1. cubic MgRa₂SeO₆ in Fm3̄m: DFT-HSE06 (remark: doubtful) hole mass (harmonic mean over directions) 3.469 m_e
2. NaH2N in P-421m, -1.5% biaxial strain in the (001) plane: DFT (LDA) volume 8.6 Å³ per atom [experiment: unstrained NaH2N (Fddd): volume 11.79 Å³/atom (diffraction)]
3. monoclinic GePtS₃Se in C2/m: DFT-r2SCAN mean distance from the Ge site to its 6 nearest neighbours 2.436 Å
4. rhombohedral CuNa₅SbAs in R3m: DFT-HSE06 density 3.143 g/cm³, mean distance to the nearest neighbour 2.834 Å, lattice constant a 5.170 Å, lattice constant c 25.69 Å, mean distance from the Na site to its first shell of neighbours 3.551 Å
5. monoclinic In₂SbGaAlAs₅ in Cm: DFT-HSE06 energy of formation -0.24 eV per atom
6. monoclinic V₂Mg₂O₇ in C2/m, ε_biax = -0.5% in the (100) plane: DFT-HSE06 theoretical band gap 4.04 eV
7. CaAuLiGe2 in I-4m2: optB88-vdW density of states within about 0.2 eV of the Fermi level 0.323 states/eV per atom
8. Sc7InO12 in Pm: DFT (LDA) (remark: doubtful: it includes the strain energy of another functional's geometry) energy of formation -3.58 eV per atom
9. monoclinic In₄Cd₄Sr₃Ba in Pm: DFT-r2SCAN mean distance from the Cd site to its first shell of neighbours 3.013 Å
10. orthorhombic CdBeSeTe in Pmm2, ε_biax = +0.5% in the (100) plane: DFT-HSE06 theoretical smallest direct gap 1.751 eV, energy relative to the unstrained cell 0.425 meV/atom, mean in-plane stress, positive in tension 0.547 GPa
11. rhombohedral RhCsSe₂ in R3m: DFT-PBEsol (remark: without LO-TO splitting) top optical phonon 233 cm⁻¹
12. w-BN in P6₃mc, shear strain of +3.38% between the [11̄00] and [112̄0] directions: non-SCC DFTB (tight binding) (remark: without LO-TO splitting) top optical phonon 975 cm⁻¹ [experiment: unstrained BN (hexagonal, AA' stacking, P63/mmc): highest zone-centre phonon 1367 cm⁻¹ (infrared spectroscopy)]
13. Cd6Te5Se in Cm, +1.5% biaxial strain in the (010) plane: MACE-MPA-0 (machine-learned potential) energy relative to the unstrained cell 2.721 meV/atom, mean in-plane stress, positive in tension 0.823 GPa
14. rhombohedral Pb₂AgLiI₆ in R3, at p = 4 GPa: DFT-PBEsol lowest optical phonon at the zone centre (negative if imaginary) 32.36 cm⁻¹, mean electronic relative permittivity 7.381, long-wavelength refractive index (mean over directions) 2.717
15. Ba2In2O5 in P21/c: MACE-MPA-0+D3(BJ) (machine-learned potential) bulk modulus 40 GPa
16. cubic Co₆NbTa in Fm3̄m, +3% biaxial strain parallel to (110), zero out-of-plane strain: DFT-PBEsol resistivity at 300 K 15.1 μΩ cm
17. monoclinic Bi₂SSe₂ in C2/m: HSE06+D3(BJ) theoretical smallest direct gap 1.463 eV
18. tetragonal PdFe in I4₁/amd, ε_biax = +0.5% in the (001) plane: DFT-r2SCAN density of states within about 0.2 eV of the Fermi level 0.901 states/eV per atom, mean Fermi velocity 3.152 10⁵ m/s, spin polarisation near the Fermi level -72.38 %, largest spin moment on one atom 3.278 μB, energy relative to the unstrained cell 0.346 meV/atom, mean in-plane stress, positive in tension 0.912 GPa [experiment: unstrained PdFe (CuAuI type, P4/mmm): ordered moment 2.85 μB (for Fe)]
19. tetragonal AuNi₂MgN in P4/mmm: DFT-PBEsol bulk modulus 171 GPa
20. tetragonal AgMgTi₄Zr₆ in I4/mmm: r²SCAN+rVV10 density of states within about 0.4 eV of the Fermi level 1.074 states/eV per atom
21. Ba2SnGeO6 in P21: DFT-r2SCAN (remark: without LO-TO splitting) top optical phonon 795 cm⁻¹
22. KBa2BiO in P4/mmm: DFT-r2SCAN energy of formation -1.68 eV per atom
23. hcp Cd in P63/mmc, at 6 GPa: DFT-PBEsol (remark: doubtful: the k-mesh, or the interpolation on it, may be too coarse; without LO-TO splitting) top optical phonon 156 cm⁻¹
24. HfZrSe2Te2 in P-6m2: optB88-vdW volume 28.3 Å³ per atom